{"compound": "Co2PdPtCu4", "space_group": "P4mm", "method": "DFT (PBE)", "ρ_calc [g/cm3]": 10.95, "mean NN distance [Å]": 2.560, "length of lattice vector a [Å]": 2.684, "cell length c [Å]": 14.18, "mean distance d_avg of the 12 nearest atoms from the Pd site [Å]": 2.659}
{"compound": "SiGe", "space_group": "P63/mmc", "method": "GFN1-xTB (tight binding)", "remark": "without LO-TO splitting", "maximum zone-center phonon frequency (no LO-TO splitting) [cm^-1]": 204, "experiment": "Si0.5Ge0.5 (diamond-type random alloy, Fd-3m): highest zone-centre phonon = 490 cm⁻¹ (film, 300 K, Raman scattering)"}
{"compound": "Mg2Se3TeZn2", "space_group": "Cm", "method": "PET-MAD-S 1.6 (machine-learned potential)", "remark": "without LO-TO splitting", "maximum zone-center phonon frequency (no LO-TO splitting) [cm^-1]": 305}
{"compound": "CLi6Se", "space_group": "P-6m2", "system": "at a pressure of 3 GPa", "method": "DFT (PBEsol)", "density of electronic states g(E) within roughly 0.2 eV on either side of the Fermi level [states/eV per atom]": 0.107}
{"compound": "GeNi3PtSi3", "space_group": "Pm", "system": "at a pressure of 6 GPa", "method": "DFT (PBE)", "density of electronic states g(E) within roughly 0.2 eV on either side of the Fermi level [states/eV per atom]": 0.288}
{"compound": "CCr4Mo4N7", "space_group": "P3m1", "system": "under biaxial strain of -1% in the (0001) plane", "method": "DFT (PBE)", "remark": "doubtful", "mean atomic volume [Å3/atom]": 9}
{"compound": "Si2TiV", "space_group": "Cmmm", "method": "DFT-LDA", "remark": "doubtful: it includes the strain energy of another functional's geometry", "formation enthalpy [eV/atom]": -0.5}
{"compound": "AlCuTi2", "space_group": "Pmmm", "system": "shear strain of +3% between the [001] and [100] directions", "method": "DFT (PBE)", "mean NN distance [Å]": 2.659, "minimum first-shell coordination distance d_min of Ti [Å]": 2.634, "longest Ti bond length in the first coordination shell [Å]": 2.909}
{"compound": "Mo3ReS8", "space_group": "Pmm2", "system": "+1% axial strain in the [100] direction", "method": "PBE+D3(BJ)", "length of lattice vector a [Å]": 3.164, "cell parameter along the b axis [Å]": 12.01, "cell length c [Å]": 5.438, "ρ_calc [g/cm3]": 5.872, "mean NN distance [Å]": 2.391, "minimum first-shell coordination distance d_min of Mo [Å]": 2.398}
{"compound": "cubic perovskite BaO3Ti", "system": "shear strain of +3.38% between the [001] and [110] directions", "method": "DFT (PBE)", "strain-induced change in total energy [meV atom⁻¹]": 5.547, "shear stress τ [GPa]": 4.058}
{"compound": "Hf3V2N5", "space_group": "Immm", "method": "PET-OMat-S (machine-learned potential)", "formation enthalpy [eV/atom]": -1.5}
{"compound": "IrRhPt6", "space_group": "P-6m2", "system": "-1.2% biaxial strain in the (0001) plane", "method": "DFT (PBEsol)", "density of electronic states g(E) within roughly 0.2 eV on either side of the Fermi level [states/eV per atom]": 1.715, "strain-induced change in total energy [meV atom⁻¹]": 6.467, "average of the two in-plane principal stresses (tension taken as positive) [GPa]": -6.413}
{"compound": "HfPd5", "space_group": "F-43m", "system": "at 2.5 GPa", "method": "DFT (PBE)", "mean atomic volume [Å3/atom]": 16}
{"compound": "Hf3N4Nb", "space_group": "R-3m", "system": "under biaxial strain of -2% in the (0001) plane", "method": "PET-OMAD-S (machine-learned potential)", "strain-induced change in total energy [meV atom⁻¹]": 11.03, "average of the two in-plane principal stresses (tension taken as positive) [GPa]": -7.906}
{"compound": "beta-InSe", "space_group": "P63/mmc", "system": "-3% biaxial strain in the (0001) plane", "method": "PBE+D3(BJ)", "min. optical phonon freq. at Γ (imag. as negative) [cm^-1]": 19.44}
{"compound": "Heusler FeCo2In", "space_group": "Fm-3m", "system": "+2% uniaxial strain along [111]", "method": "RPBE", "net magnetization [Bohr magnetons per atom]": 1.3}
{"compound": "InN4SbSr2", "space_group": "C2/m", "system": "under biaxial strain of +1.5% in the (001) plane", "method": "DFT (PBE)", "length of lattice vector a [Å]": 11.96, "cell parameter along the b axis [Å]": 3.510, "cell length c [Å]": 5.914, "ρ_calc [g/cm3]": 6.386, "mean NN distance [Å]": 2.336, "minimum first-shell coordination distance d_min of In [Å]": 2.341}
{"compound": "MoS2", "system": "sheet", "method": "DFT (PBEsol)", "conduction band minimum below the vacuum level [eV]": 4.2}
{"compound": "B2 AlNi", "space_group": "Pm-3m", "system": "at a pressure of 5 GPa", "method": "DFT (r2SCAN)", "mean atomic volume [Å3/atom]": 11, "experiment": "AlNi (Pm-3m) at ambient pressure: volume = 11.96 Å³/atom (diffraction)"}
{"compound": "CdMgO8V4", "space_group": "F-43m", "method": "SevenNet-l3i5 (machine-learned potential)", "polycrystalline shear modulus in the Voigt-Reuss-Hill approximation [GPa]": 14.70, "Young's modulus (Voigt–Reuss–Hill average) [GPa]": 42.66, "C11 [GPa]": 146.5, "C12 [GPa]": 145.5, "C44 [GPa]": 46.69}
{"compound": "Ca5CdO6", "space_group": "Cm", "method": "MACE-MPA-0 (machine-learned potential)", "min. optical phonon freq. at Γ (imag. as negative) [cm^-1]": 91.68}
{"compound": "AuNi2Sn", "space_group": "Fm-3m", "method": "optB88-vdW", "mean atomic volume [Å3/atom]": 15}
{"compound": "NbO6ScSr2", "space_group": "Pmm2", "method": "DFT (PBE)", "remark": "doubtful", "CBM effective mass [m_e]": 1.30}
{"compound": "MgO4Zn3", "space_group": "Cc", "method": "SevenNet-0 (machine-learned potential)", "formation enthalpy [eV/atom]": -1.8}